MACE-MPA-0 (machine-learned potential) predicts that InGaAlP3 [Imm2] (-1% biaxial strain in the (001) plane) has an average volume per atom of 22 Å^3/atom.

PBE+D4 gives Cd4SiS6 [Cc] (applied [010]–[001] shear of +4.5%) a hole eff. mass (directional harmonic avg.) of 1.650 m_0.

GGA-PBEsol predicts that NiFe3O4 [Pmmm] (-1% (001) biaxial strain) has an average volume per atom of 9 Å^3/atom.

GGA-PBEsol predicts that CaCu3Os4O12 [Im-3] (remark: doubtful: it includes the strain energy of another functional's geometry) has an E_form of -1.0 eV/atom.

GGA-PBEsol gives a two-dimensional (2D) nanosheet of ZrHfSe4 an ionisation energy of 5.5 eV.

GGA-PBEsol predicts that a two-dimensional (2D) nanosheet of ReMoS4 (isotropic in-plane strain of +0.75%) has a DOS within ~0.2 eV of EF of 0.519 states/eV per atom, a strain energy per atom of 1.055 meV/atom and a mean in-plane stress (σxx + σyy)/2 (negative in compression) of 0.838 N/m.

MACE-MPA-0 (machine-learned potential) gives brookite TiO2 [Pbca] (+1.2% biaxial strain in the (001) plane) a strain energy per atom of 2.990 meV/atom and a mean in-plane stress (negative in compression) of 3.551 GPa.

PBE+D3(BJ) gives W2MoReS8 [Imm2] a maximum first-shell bond length around tungsten of 2.409 Å.

PET-OMat-S (machine-learned potential) gives TiSnPb2O6 [P4mm] (under an applied pressure of 3 GPa) an average volume per atom of 13 Å^3/atom.

RPBE gives a two-dimensional (2D) nanosheet of Bi3SbSe2Te4 (isotropic in-plane strain of +0.75%) (remark: doubtful) an ionisation energy of 5.7 eV.

GGA-PBEsol gives BeZnSTe [Cm] (+1.6% biaxial strain in the (001) plane, other dimensions held) a strain energy per atom of 4.341 meV/atom and a mean in-plane stress (negative in compression) of 2.336 GPa.

In experiments on AlN (P63mc), the volume is 10.43 Å³/atom (diffraction). GGA-PBEsol predicts that aluminum nitride [P6_3/mmc] (P63/mmc before relaxation) has an average volume per atom of 9 Å^3/atom.

GGA-PBE predicts that AlVHfC [P-6m2] (P3m1 ordered phase, 0% dissimilar pairs) has an E_form of -0.5 eV/atom.

optB88-vdW gives Pt2NbSi3 [Pmc2_1] (remark: doubtful: it includes the strain energy of another functional's geometry) an E_form of -0.5 eV/atom.

rev-vdW-DF2 gives GeGa2S4 [R-3m] (at 4 GPa) a DOS within ~0.2 eV of EF of 0.148 states/eV per atom.

PET-MAD-S 1.6 (machine-learned potential) gives Pb2Si3Ge5 [I-4m2] an average volume per atom of 25 Å^3/atom.

GGA-PBE predicts that BaFeCoAs2 [I-4m2] has a DOS within ~0.2 eV of EF of 0.565 states/eV per atom.

GGA-PBE predicts that NbCaAsO6 [P312] (lattice fixed to that of PbNbAsO6) (remark: without LO-TO splitting) has a highest phonon wavenumber at q = 0 (without LO–TO splitting) of 682 cm-1.

PET-OMat-S (machine-learned potential) predicts that Hf3SiO8 [Immm] (-1.5% biaxial strain in the (100) plane) has an average volume per atom of 11 Å^3/atom.

r²SCAN gives NiPt3Ti4Ge4 [R3m] (+3% (0001) biaxial strain) an average volume per atom of 18 Å^3/atom.

r²SCAN+rVV10 gives cubic perovskite MoPbO3 [Pm-3m] (under an applied pressure of 2 GPa) a DOS within ~0.2 eV of EF of 0.394 states/eV per atom.

Experiment gives RuO2 (Pa-3) a C44 of 144 GPa (Brillouin scattering). vdW-DF-C09 gives RuO2 [Pa-3] a DOS within ~0.4 eV of EF of 0.497 states/eV per atom, a Voigt–Reuss–Hill shear modulus of 162.4 GPa, a VRH Young's modulus of 416.2 GPa, a C11 of 507.4 GPa, a C12 of 223.2 GPa and a C44 of 177.5 GPa.

rev-vdW-DF2 gives PtTiS2Se2 [P2/m] an E_form of -0.8 eV/atom.

GGA-PBEsol predicts that AlGa2As2Sb [P3m1] has an E_form of -0.2 eV/atom.

PET-OMat-S (machine-learned potential) gives GaAlPBi [Ima2] an average volume per atom of 27 Å^3/atom.

PBE+U gives BaGdCuSe3 [Cmcm] a maximum site-projected spin moment of 6.870 Bohr magnetons.

GGA-PBEsol predicts that Mn2CsP2 [I4/mmm] (remark: doubtful: the run may have ended in a false, metastable or unconverged electronic or spin state) has a lowest optical-branch frequency at the BZ center (negative for an imaginary mode) of 71.30 cm-1.

HSE06@PBE gives zinc metagermanate ilmenite a calculated band gap of 3.9 eV.

PW91 predicts that PdCaBr6 [R-3] has a hole eff. mass (directional harmonic avg.) of 2.947 m_0.

GGA-PBEsol gives HfNb3N4 [Pmm2] (-0.75% biaxial strain in the (010) plane) a maximum first-shell bond length around nitrogen of 2.219 Å and an out-of-plane strain ε⊥ for the (010) orientation of 0.422 %.

HSE gives MoWSe2Te2 [P3m1] (under an applied pressure of 4.5 GPa) a calculated minimum direct energy gap of 1.693 eV.

GGA-PBEsol gives CsCl-type AgMg (-0.75% (111) biaxial strain) a DOS within ~0.2 eV of EF of 0.284 states/eV per atom, a mean Fermi speed of 12.89 10⁵ m/s, a strain energy per atom of 1.164 meV/atom and a mean in-plane stress (negative in compression) of -1.364 GPa.